MACE-MPA-0 (machine-learned potential) gives CuGaNi4Se8 (#216) a lowest optical phonon at the zone centre (negative if imaginary) of 77.18 cm⁻¹.

As measured, unstrained As2Os (Pnnm) has a volume of 16.82 Å³/atom (diffraction). PBE predicts that omeiite (As2Os) ((010) biaxial strain, ε = +1%) has a volume of 17.7 Å³/atom.

PBE predicts that Ga4TeSeS2 (Fmm2) (remark: doubtful: it includes the strain energy of another functional's geometry) has a formation energy of -0.38 eV/atom.

PBEsol predicts that SnSiGe2 (P-4m2) has a formation energy of 0.06 eV/atom.

PBE gives Mo2NbO10V (#99) a density of states within about 0.4 eV of the Fermi level of 0.250 states/eV per atom, a spin polarisation near the Fermi level of -10.12 % and a largest spin moment on one atom of 0.545 μB.

PET-OMAD-S (machine-learned potential) gives Y2GaAlN4 (Pmm2) a formation energy of -1.17 eV/atom.

PBE+U gives Mn3O7Zn (#148) a calculated gap between filled and empty bands at the mesh's k-points, which can be wider than the band gap (0 if under 0.1 eV) of 1.55 eV.

HSE06@PBE gives Mg3O4Zn (#123) ([001] axis strained by -3.6%, remaining dimensions unchanged) a calculated smallest direct gap of 5.360 eV.

r2SCAN gives Al5CuIr (#8) a density of 6.192 g/cm³, a mean distance to the nearest neighbour of 2.574 Å, a lattice constant a of 12.10 Å, a lattice constant b of 2.792 Å, a lattice constant c of 6.407 Å and a β of the conventional cell of 104.5 °.

HSE06@PBE gives Al2LaO6Y (#225) a calculated band gap of 4.89 eV.

Experiment gives GaTe0.5Se0.5 (alloy, monoclinic, C2/m) a band gap of 1.8 eV (nanostructure, photoluminescence). PBEsol+D3(BJ) predicts that Ga2SeTe (#187) (remark: doubtful: the gap is so narrow that the bands may be crossed or inverted) has a calculated smallest direct gap of 0.111 eV.

PBE gives half-Heusler CoNbSb (#216) a volume of 17.8 Å³/atom.